Simulation summary

Task: estimate the DFT-r2SCAN result for Mn₅W₈Ti₂ (P4₂/mnm).
Answer: formation energy per atom 0.03 eV/atom

Q: What does DFT-r2SCAN give for Sc₂MgO₄ (Cmc2₁)?
A: The crystallographic density Dx is 4.01 g/cc, the energy above the lowest-energy combination of other phases is 79 meV/atom and the E_coh per atom is 6.54 eV/atom.

As measured, Co2Y (Fd-3m) has a volume of 15.65 Å³/atom (diffraction).
Task: estimate the DFT-r2SCAN result for cubic Laves phase Co₂Y.
Answer: V/N 15.4 Å3/atom

Task: estimate the DFT-r2SCAN result for ZrGaSc₂ZnN₅ (P3m1).
Answer: V/N 11.7 Å3/atom